Task: estimate the GLLB-SC result for a 2D slab of InS (indium monosulfide) (space group P6₃/mmc, hexagonal) (N = 2 layers).
Answer: theoretical energy band gap 2.53 eV
Experiment gives bulk InS (orthorhombic, Pnnm) a band gap of 2.11 eV (single crystal, 10 K, optical absorption).

Q: What does LDA give for a neutral Ge vacancy (site 1 of 5) in Ge4Si (space group I-4m2) (50-atom cell, Si-rich) (remark: doubtful: it includes the strain energy of another functional's geometry)?
A: The defect formation enthalpy ΔHf is 3.91 eV.

Q: What does revPBE give for the (10-10) surface of wurtzite GaP (space group P63mc) (13.5 Å film)?
A: The IP is 5.13 eV.
In experiments on GaP (F-43m), the ionisation energy is 5.83 eV (photothreshold).

Q: What does PBEsol give for a neutral Ti-on-Si antisite (next to 4 Pd, 4 Si and 3 Ti) in TiPdSi2 (space group Pmn21) (32-atom cell, from the pure elements)?
A: The defect formation enthalpy ΔHf is -0.24 eV.